DFT results

Crystal  Space group  System  experimental value  Theory  Mean atomic volume [Å^3/atom]
PbSnK4Se2Te2  Pm  -  -  DFT-r2SCAN  40.5
AuMg2N  R3m  -  -  DFT-r2SCAN  14.3
AlZnScO4  R3m  -1.2% axial strain in the [0001] direction  -  rigid-ion Morse (force field)  10.6
Sn2Pb3S2Se3  R3m  -  -  vdW-DF3-opt1  26.8
In2Si2Te3S3  Cm  -  -  rVV10  27.4
CdRb2I3Cl  Immm  -  -  SevenNet-l3i5 (machine-learned potential)  42.8
ScP2  P6/mmm  -  -  PET-OMAD-S (machine-learned potential)  16.0
Na3H2F  Immm  pressurized to 1.5 GPa  -  DFT-HSE06  12.7
hexagonal diamond Si  P63/mmc  -2% biaxial strain in the (11-20) plane  unstrained Si (Fd-3m): volume = 20.02 Å³/atom (diffraction)  DFT-HSE06  19.5
Rh5W3  Amm2  -  -  DFT-r2SCAN  14.3
ordered WSi0.75Ge1.25  Imm2  -  -  vdW-DF3-opt1  14.4
CsYIn2BrCl5  P1  -  -  HISS  37.6
AlPt2  Fm-3m  -  -  DFT-HSE06  16.0
SnCu2S3  Imm2  pressurized to 3 GPa  SnCu2S3 (Cc) at ambient pressure: volume = 20.11 Å³/atom (diffraction)  DFT-PBEsol  18.9
Pt2Ni  I4/mmm  -  -  EAM (force field)  13.4
Al6GaCuLa2  P4mm  -  -  PET-OMat-S (machine-learned potential)  20.3
TiMo7  P4/mmm  -2% biaxial strain in the (001) plane  -  HISS  14.9
AgK2Sb  Cmcm  -2.25% axial strain in the [100] direction  unstrained AgK2Sb (C2221): volume = 33.97 Å³/atom (diffraction)  vdW-DF3-opt1  32.0
ZnHg2Cd2Se5  Cm  ε_biax = +1.5% in the (001) plane  -  SG4  27.5
Li2O  P42/mnm  -1.5% axial strain in the [100] direction  unstrained Li2O (Fm-3m): volume = 8.26 Å³/atom (diffraction)  PET-MAD-S 1.6 (machine-learned potential)  9.3
WTa7  Cmmm  -  -  SevenNet-l3i5 (machine-learned potential)  18.1
gamma′-GaSe  R-3m  at 1 GPa  GaSe (P63/mmc) at ambient pressure: volume = 24.13 Å³/atom (diffraction)  rev-vdW-DF2  24.2
Zr2Si3C5  I-4m2  -  -  DFT-r2SCAN  12.6
PtZrGe  F-43m  ε_biax = -4.5% in the (001) plane  unstrained PtZrGe (Pnma): volume = 16.91 Å³/atom (295 K, diffraction)  r2SCAN-L  19.1
GaZnRhIr  F-43m  -  -  optB86b-vdW  13.6
In3BP3Sb  Amm2  -  -  r2SCAN0  23.3
HfFeIrTl  F-43m  -  -  HISS  16.3
D022 Al3Ta  I4/mmm  ε_biax = +2% in the (001) plane  unstrained Al3Ta (I4/mmm): volume = 15.75 Å³/atom (293 K, diffraction)  optB86b-vdW  16.3
L12 SnPt3  Pm-3m  ε_biax = -0.5% in the (111) plane  unstrained SnPt3 (Pm-3m): volume = 16.00 Å³/atom (diffraction)  DFT-PBEsol  16.0
Zn3BeS4  P-43m  -  -  DFT-r2SCAN  18.2
Pd2TlRbCs2S4  Cm  -  -  DFT-HSE06  28.6
ZrMg2N2  P-3m1  -2% axial strain in the [0001] direction  -  DFT-HSE06  13.4